Formula, Space group, Case, Theory, Remark, Result, experimental value
Co2AlPb2, P-3m1, +1% biaxial strain in the (0001) plane, DFT (LDA), -, "density of states within about 0.2 eV of the Fermi level 0.847 states/eV per atom; energy relative to the unstrained cell 1.389 meV/atom; mean in-plane stress, positive in tension 1.506 GPa", -
Na3RbF4, Imma, Imma order with 50% unlike pairs, SevenNet-0 (machine-learned potential), -, highest zone-centre vibration of the computed cell 368.0 cm⁻¹; energy relative to the Cmmm order 56.50 meV/atom, -
2H-copper aluminum oxide, "P63/mmc, no. 194", "-4.5% [0001] uniaxial strain, lateral dimensions fixed", rigid-ion Morse (force field), -, lowest optical phonon at the zone centre (negative if imaginary) -165.4 cm⁻¹, -
monoclinic Cu2CdSnO4, "C2/m, no. 12", "(001)-plane biaxial strain: +2%, cell clamped out of plane", DFT-PBEsol, -, "energy relative to the unstrained cell 10.50 meV/atom; mean in-plane stress, positive in tension 6.077 GPa", -
orthorhombic YSc3AlInP6, "Pmm2, no. 25", -, DFT-PBEsol, -, volume 19.1 Å³/atom, -
trigonal Ga3P2As, "P3m1, no. 156", under biaxial strain of -1.6% in the (0001) plane, DFT-PBEsol, -, "hole mass (harmonic mean over directions) 0.176 m_e; energy relative to the unstrained cell 6.574 meV/atom; mean in-plane stress, positive in tension -3.111 GPa", -
tetragonal Ba2RuTaO6, "P4/mmm, no. 123", -, MACE-MPA-0 (machine-learned potential), -, bulk modulus 156 GPa, -
monoclinic CSi7, "Pm, no. 6", -, DFT (r2SCAN), -, density of states within about 0.2 eV of the Fermi level 0.052 states/eV per atom; shear modulus (Hill average) 76.71 GPa; Young's modulus (Hill average) 186.2 GPa; Poisson's ratio (Hill average) 0.214; Vickers hardness (empirical estimate) 11.58 GPa; longitudinal speed of sound in a polycrystal 9.183 km/s, -
trigonal SrCa2F6, "P-3m1, no. 164", -, DFT-PBE, -, elastic constant C13 49.73 GPa; elastic constant C33 120.6 GPa; elastic constant C44 42.66 GPa; Poisson's ratio (Hill average) 0.284; longitudinal speed of sound in a polycrystal 5.874 km/s; transverse speed of sound in a polycrystal 3.224 km/s, -
tetragonal iron(II) sulfide (FeS), "P4/nmm, no. 129", -, WC, not the ground state, density of states within about 0.2 eV of the Fermi level 0.930 states/eV per atom; mean Fermi velocity 2.842 10⁵ m/s; spin polarisation near the Fermi level -40.19 %; largest spin moment on one atom 1.298 μB, FeS (P-62c): ordered moment = 3.21 μB (for Fe)
LuGaPAs, Pmm2, -1.6% biaxial strain in the (010) plane, DFT-PBEsol, -, "energy relative to the unstrained cell 4.742 meV/atom; mean in-plane stress, positive in tension -1.795 GPa", -
trigonal NaLi2H3, "P-3m1, no. 164", "+2% [11-20] uniaxial strain, lateral dimensions fixed", hybrid DFT (HSE06), -, calculated smallest direct gap 4.841 eV, -
Ti2NbCP2, P3m1, -, LDA (VWN), -, density of states within about 0.2 eV of the Fermi level 0.600 states/eV per atom, -
tetragonal La2VAlO6, "P4/mmm, no. 123", -, RPBE, -, density of states within about 0.2 eV of the Fermi level 0.217 states/eV per atom; spin polarisation near the Fermi level 82.60 %; largest spin moment on one atom 1.570 μB, -
hexagonal AlB3N4, "P-6m2, no. 187", -, GW (G0W0 from PBE), -, calculated band gap 4.71 eV, -
tetragonal iron selenide (FeSe), "P4/nmm, no. 129", under biaxial strain of -1.5% in the (001) plane, DFT (LDA), doubtful, density of states within about 0.2 eV of the Fermi level 0.781 states/eV per atom; mean Fermi velocity 2.492 10⁵ m/s, -
titanium diselenide (TiSe2), -, 2D slab, DFT-PBEsol, -, density of states within about 0.2 eV of the Fermi level 0.306 states/eV per atom, -
rhombohedral SrCaNCl, "R3m, no. 160", under biaxial strain of +2.4% in the (0001) plane, PET-OMAD-S (machine-learned potential), -, volume 21.0 Å³/atom, -
tetragonal SnZnO2, "P4mm, no. 99", -, DFT (LDA), doubtful: the cell is unstable against strain in DFT, elastic constant C11 104.1 GPa; elastic constant C12 95.25 GPa; elastic constant C13 9.32 GPa; elastic constant C33 20.40 GPa; elastic constant C44 -7.71 GPa, -
monoclinic HZO (HfZrO4), "Pc, no. 7", -, DFT-PBE, -, calculated band gap 3.80 eV, -
diamond-cubic germanium, -, -, DFT-PBE, -, Vickers hardness (empirical estimate) 6.520 GPa; longitudinal speed of sound in a polycrystal 4.834 km/s; transverse speed of sound in a polycrystal 2.941 km/s; elastic Debye temperature 334.6 K, "Knoop hardness = 800 kgf/mm² (diamond, 298 K), longitudinal speed of sound = 5400 m/s, or 5.4 km/s (low frequency), transverse speed of sound = 3.26 km/s, Debye temperature = 378 K (diamond)"
stishovite (silica), -, -, SevenNet-0 (machine-learned potential), -, volume 8.0 Å³/atom, volume = 7.77 Å³/atom (diffraction)
orthorhombic InAlAsBi, "Pmm2, no. 25", -, DFT-PBEsol, doubtful, shear modulus (Hill average) 23.02 GPa; Young's modulus (Hill average) 59.71 GPa; Poisson's ratio (Hill average) 0.297; longitudinal speed of sound in a polycrystal 3.667 km/s; transverse speed of sound in a polycrystal 1.970 km/s; elastic Debye temperature 211.2 K, -
beta-zinc metaphosphate, -, +1% [100] uniaxial strain, DFT-PBEsol, -, volume 13.5 Å³/atom, "unstrained ZnP2O6 (Cc): volume = 13.17 Å³/atom (293 K, diffraction)"